We ran GGA-PBEsol on Cd3MgS2Se2 in R3m (biaxially strained by -1% in the (0001) plane) and found that its wavenumber of the lowest-lying optical phonon at the Brillouin zone centre (negative if imaginary) is 40.26 cm-1.

When BaCa3Ge8 in R32 (-4.5% uniaxial strain along [0001]) is calculated with N12, the strain energy is 12.01 meV atom⁻¹ and the axial stress under uniaxial loading (tensile positive) is -3.485 GPa.

When Mo3Si4C7 in R3m is calculated with SevenNet-0 (machine-learned potential), the second-order elastic constant C11 is 261.6 GPa, the second-order elastic constant C12 is 146.2 GPa, the second-order elastic constant C13 is 171.9 GPa, the second-order elastic constant C33 is 380.5 GPa and the second-order elastic constant C44 is -23.47 GPa.

When Ca3SSe2 in Immm is calculated with r²SCAN, the heat of formation is -2.4 eV per atom.

We ran rSCAN on Ba2Al3Sn in Pmm2 (remark: doubtful: it includes the strain energy of another functional's geometry) and found that its heat of formation is -0.4 eV per atom.

We ran r²SCAN on Pt3Nb in Pm-3m (fixed NbIr3 cell) and found that its average DOS within approximately ±0.2 eV of the Fermi level is 1.210 states/eV per atom and its avg. Fermi velocity vF is 2.779 10⁵ m/s.

When ZnTe (-1.6% uniaxial strain parallel to [111]) is calculated with PBEsol+D3(BJ), the average volume per atom is 27 Å³/atom. Experimentally, unstrained ZnTe (F-43m) has a volume of 28.22 Å³/atom (diffraction).

When NiCoSi2 in P4mm is calculated with SevenNet-l3i5 (machine-learned potential), the heat of formation is -0.5 eV per atom.

When InY3N in Pm-3m is calculated with GGA-PBEsol, the ħω_p (directional average) is 3.159 eV, the orientationally averaged ρλ figure of merit is 22.76 10⁻¹⁶ Ω m², the Poisson's ratio νH in the Hill approximation is 0.202, the longitudinal acoustic velocity (polycrystalline average) is 5.554 km/s, the shear sound speed (polycrystalline) is 3.393 km/s and the elastic Debye temperature θD is 400.6 K.

When Al3PdIr2Zr3 in P-62m is calculated with SevenNet-l3i5 (machine-learned potential), the second-order elastic constant C44 is 31.77 GPa, the Poisson's ratio νH in the Hill approximation is 0.420, the longitudinal acoustic velocity (polycrystalline average) is 4.618 km/s, the shear sound speed (polycrystalline) is 1.710 km/s and the elastic Debye temperature θD is 222.1 K.

When GaAuSe2 in R-3m (fixed AuAlSe2 cell) is calculated with HSE, the avg. NN distance rNN is 2.437 Å and the mean bond length between the Ga site and its 6 nearest neighbours is 2.558 Å.

We ran optB88-vdW on Ti2S2SeTe in P3m1 and found that its heat of formation is -1.3 eV per atom.

We ran WC on Au2NaCl3 in I4/mmm (fixed NaAg2Cl3 cell) and found that its average DOS within approximately ±0.2 eV of the Fermi level is 0.232 states/eV per atom.

We ran r2SCAN+SOC on Rh5WMo2 in Amm2 and found that its average DOS within approximately ±0.4 eV of the Fermi level is 0.742 states/eV per atom and its energy of mixing ΔE_mix (reference states: Mo3Rh5 and W3Rh5, both in space group Amm2) is -5.649 meV atom⁻¹.

When TaAl3 in P4/mmm is calculated with PET-OMat-S (machine-learned potential), the average volume per atom is 17 Å³/atom. Experiment gives TaAl3 (I4/mmm) a volume of 15.75 Å³/atom (293 K, diffraction).

We ran N12 on AlAuI4 in I-4 and found that its hole effective mass (harmonic mean over directions) is 1.420 m0, its modulus of rigidity (Hill average) is 3.19 GPa, its Young's modulus E in the Hill approximation is 7.02 GPa, its second-order elastic constant C11 is 6.06 GPa and its second-order elastic constant C12 is -1.19 GPa.

We ran r²SCAN on Co2TiSi in Fm-3m and found that its total magnetic moment per atom is 0.5 μ_B/atom. When Co2TiSi (Fm-3m) is measured, the saturation moment per atom is 0.49 μB (L2_1 Heusler, 5 K, SQUID magnetometry).

When AgRu2W in Cmcm (fixed WRu2Ir cell) is calculated with optB88-vdW, the calculated energy band gap is 0.0 eV.

When SbSF in Pnma is calculated with rVV10, the heat of formation is -1.3 eV per atom.

We ran LDA on L12 Pd3Pt (-3% biaxial strain in (001), no Poisson relaxation) and found that its average DOS within approximately ±0.2 eV of the Fermi level is 1.766 states/eV per atom, its strain energy is 44.11 meV atom⁻¹ and its average in-plane normal stress (+ tensile, − compressive) is -19.32 GPa.

We ran HSE on SnAg2BaO4 in I222 and found that its heat of formation is -1.3 eV per atom.

When ZrS in P4/nmm (biaxially strained by +1% in the (001) plane) is calculated with GGA-PBEsol, the average DOS within approximately ±0.2 eV of the Fermi level is 0.654 states/eV per atom, the strain energy is 3.540 meV atom⁻¹ and the average in-plane normal stress (+ tensile, − compressive) is 3.165 GPa.

We ran r²SCAN on ScY2MgN in P4/mmm and found that its length of lattice vector a is 4.955 Å, its lattice constant c is 4.397 Å, its density ρ is 4.016 g cm⁻³, its avg. NN distance rNN is 2.533 Å and its average distance between Mg and its 12 nearest neighbours is 3.376 Å.

We ran GGA-PBEsol on InScO3 in P63/mmc (on the lattice of InGaO3) and found that its second-order elastic constant C33 is 353.4 GPa, its second-order elastic constant C44 is 63.72 GPa, its Poisson's ratio νH in the Hill approximation is 0.384, its longitudinal acoustic velocity (polycrystalline average) is 7.482 km/s, its shear sound speed (polycrystalline) is 3.245 km/s and its elastic Debye temperature θD is 482.4 K.

We ran BEEF-vdW on Cu2TlCsCl4 in I222 and found that its heat of formation is -1.2 eV per atom.

We ran r²SCAN on AlInZn3Se5S in R3 and found that its calculated energy band gap is 1.9 eV.

We ran SevenNet-0 (machine-learned potential) on AuKGe2 in P4/mmm (remark: without LO-TO splitting) and found that its highest optical phonon frequency at Γ is 341 cm-1.

When TeO2 in Fdd2 (+1.5% shear, axes [100] and [010]) is calculated with r²SCAN, the strain energy is 1.226 meV atom⁻¹ and the σ_shear is 1.655 GPa.

We ran WC on Sc3ZnC in P63/m (on the lattice of Sc3ZnO) and found that its average DOS within approximately ±0.2 eV of the Fermi level is 0.702 states/eV per atom.

We ran PET-MAD-S 1.6 (machine-learned potential) on Mo3TiNb4 in P4/mmm (remark: without LO-TO splitting) and found that its highest optical phonon frequency at Γ is 227 cm-1.

We ran HSE on CsRbK2Cd4As4 in C2/m (+2.4% uniaxial strain along [001]) and found that its calculated energy band gap is 0.4 eV.

We ran rVV10 on Cd4SbAs3Br4 in Cm and found that its K0 is 18 GPa.